DFT results

monoclinic ordered Hf0.25Zr0.25Ti0.5O2 [P2, no. 3] was studied in PET-MAD-S 1.6 (machine-learned potential), where its cell volume per atom equals 12.8 Å^3/atom.
Within PBEsol, rhombohedral GaAlO3 [R3c, no. 161] is found to have a cell volume per atom of 9.1 Å^3/atom.
Within PBEsol, monoclinic PdPtSi [Pm, no. 6] is found to have a cell volume per atom of 14.1 Å^3/atom.
Experimentally, AlN (P63mc) has a volume of 10.43 Å³/atom (diffraction). Within PBEsol, cubic aluminum nitride [F-43m, no. 216] is found to have a cell volume per atom of 10.5 Å^3/atom.
Within MACE-MPA-0 (machine-learned potential), trigonal SrAs2O6 [P-31m, no. 162] is found to have a cell volume per atom of 13.0 Å^3/atom.
monoclinic ordered PbTe0.25Se0.75 [C2/m, no. 12] was studied in PBEsol (remark: doubtful: it relaxed to a cell whose proportions differ from the given one's by over 8%), where its cell volume per atom equals 29.5 Å^3/atom.
L12 PdPt3 was studied in PBE, where its cell volume per atom equals 15.5 Å^3/atom.
Zr2NbMoC4 [C2/m] was studied in MACE-MPA-0 (machine-learned potential), where its cell volume per atom equals 11.9 Å^3/atom.
CeFeSi [P4/nmm] was studied in PBE, where its cell volume per atom equals 18.2 Å^3/atom.
hexagonal WMo2C3 [P-6m2, no. 187] was studied in MACE-MPA-0 (machine-learned potential), where its cell volume per atom equals 10.3 Å^3/atom.
Within PET-MAD-S 1.6+D3(BJ) (machine-learned potential), triclinic ordered Ga0.8Al0.2As0.2P0.2Sb0.6 [P1, no. 1] is found to have a cell volume per atom of 25.3 Å^3/atom.
Within PET-OMAD-S (machine-learned potential), monoclinic Sc5GaN6 [P2/m, no. 10] is found to have a cell volume per atom of 10.9 Å^3/atom.